PBE predicts that ordered Ga$_{0.5}$In$_{1.5}$O$_{3}$ [Cm, monoclinic] ((001) biaxial strain, ε = +2.4%) has a unit-cell parameter a of 11.91 Å, a cell length b of 3.378 Å, a c of 7.181 Å, a density ρ of 6.163 g/cm^3, a ⟨d$_{NN}$⟩ of 2.033 Å and a minimum first-shell coordination distance d$_{min}$ of In of 2.056 Å. PBEsol+D3(BJ) gives BGaP$_{2}$ [R3m, rhombohedral] an average volume per atom of 16 Å³/atom. r2SCAN predicts that Ge$_{2}$NbSi$_{4}$W$_{2}$ [C2/m, monoclinic] has an average of the 10 shortest interatomic distances from the Nb site of 2.676 Å. PBEsol gives O$_{4}$TaTi [Pmn2$_{1}$, orthorhombic] a N(E) within ~0.4 eV of E$_{F}$ of 0.473 states/eV per atom, a spin polarization P close to the Fermi level of 33.28 % and a maximum site-projected spin moment of 0.349 Bohr magnetons. PBE predicts that ordered FeS$_{0.5}$Se$_{0.5}$ [P2$_{1}$/m, monoclinic] (-3% uniaxial deformation along [100], cell otherwise fixed) has a magnetic moment of 0.0 μ_B/atom. PBE gives PtSrZn [Ima2, orthorhombic] a formation energy per atom of -0.6 eV per atom. GFN1-xTB (tight binding) gives HfZrTi2Se8 [Pmm2] (+2% biaxial strain in the (001) plane) an E(ε) − E(0) of 8.820 meV per atom and a mean in-plane normal stress in the tension-positive convention of 2.850 GPa. AM05 predicts that zirconium oxide [P4$_{2}$/nmc, tetragonal] has an average volume per atom of 11 Å³/atom. In experiments on it, the volume is 11.13 Å³/atom (diffraction). GFN1-xTB (tight binding) gives trititanium pentaoxide [C2/m, monoclinic] ((100) biaxial strain, ε = +0.5%) a calculated E$_{gap}$ of 0.0 eV. When unstrained Ti3O5 (C2/m) is measured, the band gap is 0.14 eV. PET-OMat-S (machine-learned potential) predicts that inverse spinel ferrosoferric oxide (at 8 gigapascals) has an average volume per atom of 11 Å³/atom. Experimentally, Fe3O4 (Fd-3m) at ambient pressure has a volume of 10.50 Å³/atom (diffraction). PET-MAD-S 1.6 (machine-learned potential) gives ordered Cs$_{0.5}$Rb$_{0.5}$Br [R$\bar{3}$m, rhombohedral] an average volume per atom of 45 Å³/atom. WC gives GeS$_{4}$Sb$_{2}$ [I$\bar{4}$m2, tetragonal] a formation energy per atom of -0.3 eV per atom. PET-MAD-S 1.6 (machine-learned potential) predicts that AsIn$_{3}$Sb$_{2}$ [Imm2, orthorhombic] has an average volume per atom of 33 Å³/atom. PET-OMat-S (machine-learned potential) predicts that Co$_{2}$IrNi [Pmm2, orthorhombic] has a compression modulus of 197 GPa. PET-OMAD-S (machine-learned potential) gives CGe$_{3}$PbSi$_{3}$ [Pmm2, orthorhombic] ((100) biaxial strain, ε = +1%) an average volume per atom of 20 Å³/atom. PBE predicts that an atomically thin sheet of BiS$_{3}$Sb (under an in-plane biaxial strain of +3%) (remark: doubtful) has an ionization potential of 6.3 eV. MEAM (force field) gives D03 triiron aluminide (at 5 gigapascals) a lowest zone-center optical phonon frequency (negative if imaginary) of 244.2 cm⁻¹. rev-vdW-DF2 predicts that MoSe$_{4}$Sn [P$\bar{6}$m2, hexagonal] (at 6 gigapascals) has a density of states at the Fermi level of 0.336 states/eV per atom. PBE predicts that Pd$_{5}$SeZn [P4/mmm, tetragonal] (remark: doubtful: it includes the strain energy of another functional's geometry) has a formation energy per atom of -0.3 eV per atom. r2SCAN+rVV10 predicts that Al$_{3}$PtRu$_{4}$Ti$_{2}$ [R3m, rhombohedral] (ε_[0001] = -3%, uniaxial) has an average volume per atom of 14 Å³/atom. LDA gives BiO$_{3}$Ru [R3c, rhombohedral] a formation energy per atom of -1.4 eV per atom. rVV10 predicts that OsIrS4 [P2/m] (at 1 GPa) has a first-shell Os bond distance (max.) of 2.402 Å and a (V − V$_{0}$)/V$_{0}$ of -1.599 %. rev-vdW-DF2 predicts that ordered Sn$_{0.25}$Ge$_{0.75}$Se$_{0.5}$Te$_{0.5}$ [Pm, monoclinic] ((001) biaxial strain, ε = -2%) has an average volume per atom of 26 Å³/atom. GFN1-xTB (tight binding) predicts that WZ gallium monoarsenide has a compression modulus of 56 GPa. When GaAs (F-43m) is measured, the bulk modulus is 75.4 GPa (298 K, adiabatic). LDA predicts that As$_{4}$BY$_{3}$ [P3m1, trigonal] (at 8 gigapascals) has a calculated minimum direct energy gap of 0.651 eV. PBE gives fcc elemental tantalum a density ρ of 16.00 g/cm^3, a ⟨d$_{NN}$⟩ of 2.984 Å, a unit-cell parameter a of 4.220 Å and an average of the 12 shortest interatomic distances from the Ta site of 2.984 Å. When Ta (bcc, Im-3m) is measured, the density is 16.65 g/cm³. WC predicts that BiO$_{6}$Sr$_{2}$Ta [Amm2, orthorhombic] has a calculated minimum direct energy gap of 3.573 eV. PBEsol gives AlB$_{2}$In$_{2}$P$_{5}$ [Cm, monoclinic] a calculated minimum direct energy gap of 0.208 eV. r2SCAN predicts that ordered PbSe$_{0.875}$Te$_{0.125}$ [C2/m, monoclinic] has a density ρ of 8.056 g/cm^3, a ⟨d$_{NN}$⟩ of 3.092 Å, a unit-cell parameter a of 15.24 Å, a cell length b of 8.797 Å, a c of 7.625 Å and a cell angle beta (conventional cell) of 109.5 degrees. PBE gives Ga3PAs2 [I-4m2] a formation energy per atom of -0.4 eV per atom. optB88-vdW predicts that Ge$_{2}$PtSe$_{3}$ [Immm, orthorhombic] has a N(E) within ~0.2 eV of E$_{F}$ of 0.368 states/eV per atom. MACE-MPA-0+D3(BJ) (machine-learned potential) predicts that Li2TaNbO6 [P4/mmm] has a lowest zone-center optical phonon frequency (negative if imaginary) of -248.8 cm⁻¹.